DFT results

When VCo₃N in P4/mmm, no. 123 is calculated with GGA-PBEsol (remark: doubtful), the maximum spin magnetic moment on a single atom is 1.132 μB.

When Ti₃Co₃Ge₂Si in P3, no. 143 is calculated with PW91, the electronic density of states near the Fermi level (within about 0.4 eV) is 0.748 states/eV per atom.

When a beta-gallium oxide(100) slab in C2/m, no. 12 (6.0 Å film) is calculated with GGA-PBE, the EA is 4.94 eV. When it is measured, the electron affinity is 4 eV (single crystal, (100) face, photoemission spectroscopy).

We ran r2SCAN+rVV10 on Li2SrNb2O7 in Cmcm and found that its electron effective mass is 0.47 mₑ.

When ScNi₆C₂S₂ in Pm, no. 6 is calculated with r²SCAN, the calculated band gap is 0.00 eV.

When PbCdTe₂ in R-3m, no. 166 is calculated with MACE-MPA-0 (machine-learned potential), the mean atomic volume is 31.9 A^3/atom.

We ran GGA-PBEsol on the point defect V_Ta× (site 1 of 2) in Ta₂W₂MoN₅ in P3m1, no. 156 (40-atom cell, from the pure elements) and found that its formation energy is 0.85 eV.

We ran LDA on a MnP-type nickel monosilicide(001) slab in Pnma, no. 62 (14.1 Å film) and found that its electronic density of states near the Fermi level (within about 0.2 eV) is 0.425 states/eV per atom.

We ran SevenNet-0 (machine-learned potential) on AlIn₃C₂O₂ in P3m1, no. 156 and found that its G_Hill is 17.34 GPa, its VRH-averaged elastic modulus E is 49.59 GPa, its c11 is 151.3 GPa, its c12 is 137.9 GPa, its c13 is 82.61 GPa and its c33 is 162.9 GPa.

We ran GGA-PBE on an ordered Hg₀.₅Zn₀.₅S(11-20) slab in P3m1, no. 156 (5.9 Å film) and found that its E_vac − E_VBM is 5.98 eV.

We ran r²SCAN on the point defect V_Hf× (site 1 of 3) in Hf₅ZrN₆ in P-3m1, no. 164 (36-atom cell) and found that its electronic density of states near the Fermi level (within about 0.4 eV) is 0.264 states/eV per atom.

We ran GGA-PBEsol on the point defect Ga_Al in RhAl₃ in Pm-3m, no. 221 (1 in 24) and found that its lattice parameter a is 3.841 angstrom, its ⟨dNN⟩ (dopant site, 12-fold coordination) is 2.723 angstrom and its change in average atomic volume is 0.011 %.

We ran MACE-MPA-0+D3(BJ) (machine-learned potential) on an isolated sheet of MoSeTe in R3m, no. 160 (2 layers) and found that its energy of cleavage is 0.61 J/m².

We ran GGA-PBEsol on ordered Ge₀.₂₅Si₀.₇₅ in Imm2, no. 44 and found that its mean atomic volume is 20.6 A^3/atom.

When the point defect V_Ta× in TaCo₂ in R-3m, no. 166 (under +1% of biaxial strain in the (111) plane, 24-atom cell, Co-rich) is calculated with GGA-PBEsol, the formation energy is 2.27 eV.

We ran GGA-PBEsol on a lithium orthotellurate(10-11) slab in R-3, no. 148 (10.0 Å film) and found that its E_vac − E_VBM is 4.99 eV.